DFT results

CuC₂N₂Se₂ [P1̄, No. 2], with the lattice vectors of CuC₂N₂S₂ | TASK | maximum local spin moment: 0.475 Bohr magnetons
CuMoZr₂ [Fm3̄m, No. 225] | PET-OMAD-S (machine-learned potential) (remark: without LO-TO splitting) | highest Γ-point phonon frequency: 202 cm^-1
Y₄AsP₂Se [P2/m, No. 10] | PBEsol | heat of formation: -1.78 eV atom⁻¹
AlNb [P6₃/mmc, No. 194] | PBEsol (remark: without LO-TO splitting) | highest Γ-point phonon frequency: 344 cm^-1
GaInO₃ [Cmc2₁, No. 36] | HSE06+D3(BJ) | atomic volume: 12.2 A^3/atom [experimental value: GaInO3 (P63/mmc): volume 11.42 Å³/atom (diffraction)]
AgK₂Cs₃Sb₂ [R3̄m, No. 166] | PBEsol | calculated E_gap: 1.10 eV
TiMoZrTe₆ [R3, No. 146] | rVV10 (remark: doubtful: the cell and its end members may not have kept one structure) | ΔH_mix relative to Mo₂TiTe₆ (R3̄) and Zr₂TiTe₆ (R3̄): 15.88 meV/atom
SrBa₂H₃O₃Br₃ [R3, No. 146] | r²SCAN+D4 | electron effective mass m*: 0.39 m0
ZnCd3S4 [P-43m] | HISS | calculated E_gap: 2.80 eV
Hg₇Se₆Te [R3m, No. 160], 1.5 GPa | r2SCAN | atomic volume: 29.5 A^3/atom
GaAl3P3As [R3m] | LAK | atomic volume: 21.5 A^3/atom
Co₄MoTi₅ [P4/mmm, No. 123], +1.5% (110) biaxial strain | vdW-DF-cx | density of states within about 0.2 eV of the Fermi energy: 1.082 states/eV per atom
NbS2 [R-3m] | HSE06+D3(BJ) | lowest optical phonon frequency at Γ (imaginary shown as negative): 238.4 cm^-1
Sn₂TiVC₄ [P3m1, No. 156] | PBEsol | atomic volume: 14.0 A^3/atom
Sr₄Te₃ [R3̄m, No. 166] | r2SCAN | lowest optical phonon frequency at Γ (imaginary shown as negative): 37.80 cm^-1
LaSH [P6̄m2, No. 187] | PBEsol | hole effective mass (harmonic mean over directions): 0.403 m0 | modulus of rigidity (Hill average): 54.44 GPa | VRH-averaged elastic modulus E: 135.0 GPa | C11: 171.4 GPa | C12: 61.66 GPa